Simulation summary

NiWO4 [P2/c] by r2SCAN => maximum site-projected spin moment 1.648 Bohr magnetons [lab value: ordered moment 2.25 μB (for Ni, by neutron diffraction, on a single crystal)]
delta′-NbN, under biaxial strain of +2% in the (0001) plane by PET-OMat-S (machine-learned potential) => wavenumber of the lowest-lying optical phonon at the Brillouin zone centre (negative if imaginary) 163.9 cm-1
RbCl [Pm-3m], +1% biaxial strain in (110), no Poisson relaxation by PBEsol+SOC => electron effective mass 0.36 m0 [lab value: unstrained RbCl (Fm-3m): electron mass 1.03 m_e (polaron mass, cyclotron resonance)]
rocksalt InP by PBE => enthalpy of formation 0.00 eV/atom [lab value: InP (F-43m): formation enthalpy -88.7 kJ/mol (298 K)]
LaBi$_2$FeO$_6$ [R3], at 20 gigapascals by LDA => maximum site-projected spin moment 4.020 Bohr magnetons
Ba2AlTaO6 [Fm-3m] by PW91 => computed electronic band gap 3.70 eV
Ga$_3$Se$_2$S, freestanding sheet by HSE06@PBE => E$_{vac}$ − E$_{CBM}$ 3.63 eV
LaNi4Cu [P-6m2], +1.5% uniaxial strain along [0001] by LDA (remark: doubtful) => net magnetization 0.00 Bohr magnetons per atom
HgS [P6$_3$mc], P63mc starting geometry (form 2) by PBEsol => enthalpy of formation -0.17 eV/atom [lab value: HgS (cinnabar, P3121): formation enthalpy -13.9 kcal/mol (298 K)]
InGaAlP$_3$ [P3m1], under biaxial strain of +0.75% in the (11-20) plane by PBE+D3(BJ) => electron effective mass 0.20 m0
C$_5$Si [P3m1], under biaxial strain of +0.75% in the (0001) plane by PBE0 => computed electronic band gap 3.02 eV
MgZr$_2$O$_5$ [Cmcm], at 5 gigapascals by PBEsol (remark: doubtful) => hole eff. mass (directional harmonic avg.) 1.148 m0